Simulation summary

## AuSb2 in Pa-3, Bi substituting for Sb, 1 in 16
DFT-PBE results
average DOS within approximately ±0.4 eV of the Fermi level: 0.431 states/eV per atom

## wolframite-type InNbO4, W_Nb, 1/4 substitution
DFT-PBEsol results
calculated largest Eg near the Fermi energy: 3.057 eV
calculated energy gap between occupied and unoccupied states: 0.000 eV

## WGeSi in C2/m, (100) face, thickness t = 8.0 Å
DFT-PBEsol results
average DOS within approximately ±0.2 eV of the Fermi level: 0.677 states/eV per atom

## SnSi7Ge8 in I-4m2, neutral H_i, simulation box of 32 atoms
DFT (r2SCAN) results
maximum atomic displacement in the host lattice: 0.505 Å

## Ru2CoPtAl4 in P4/mmm
PET-OMat-S (machine-learned potential) results
formation energy: -0.75 eV per atom

## TiIrO4, thin film exposing the (100) face, thickness ≈ 10 Å, indexed as {110} in the underlying tetragonal cell, S substituted for the outermost O
DFT-PBE results
average DOS within approximately ±0.2 eV of the Fermi level: 0.611 states/eV per atom

## body-centered cubic Nb, (110) face, thickness t = 9.4 Å
DFT (r2SCAN) results
work function: 4.59 eV
measured: work function 4.96 eV (single crystal, (110) face, Kelvin probe force spectroscopy)

## SnGe2SiO8 in P2
DFT-PBE results
bulk modulus K: 218 GPa

## chalcopyrite CuInSe2, (110) face, thickness t = 6.1 Å
WC results
ionization potential: 4.99 eV
measured: CuInSe2 (I-42d): ionisation energy 5.65 eV (single crystal, (011) face, photoelectron spectroscopy)

## In2GaP3 in I-4m2
PBEsol+D3(BJ) results
calculated largest Eg near the Fermi energy: 0.787 eV
calculated energy gap between occupied and unoccupied states: 0.787 eV

## ReO3-type WO3, N_O, doped with 16.7% nitrogen
DFT-PBE results
total spin magnetic moment of the cell: 1 Bohr magnetons
max. atomic spin moment ms: 0.481 Bohr magnetons

## HfSiO4 in P63mc
TPSS results
calculated Eg: 5.12 eV
measured: HfSiO4 (amorphous): band gap 6.0 eV

## SnSi3O8 in Cmmm, neutral V_O (next to 1 O, 2 Si and 1 Sn), 24 atoms per supercell, pure elements as reference
AM05 results
remark: doubtful: it includes the strain energy of another functional's geometry
ΔEf: 3.50 eV

## SbVC2 in R3m
DFT-PBE results
remark: doubtful: the gap is so narrow that the bands may be crossed or inverted
calculated Eg (direct): 0.738 eV

## MgSc in R-3m
DFT-PBEsol results
a-axis lattice constant: 3.223 Å
cell length c: 15.52 Å

## HfTi3O8 in I-42m
DFT-PBE results
formation energy: -3.09 eV per atom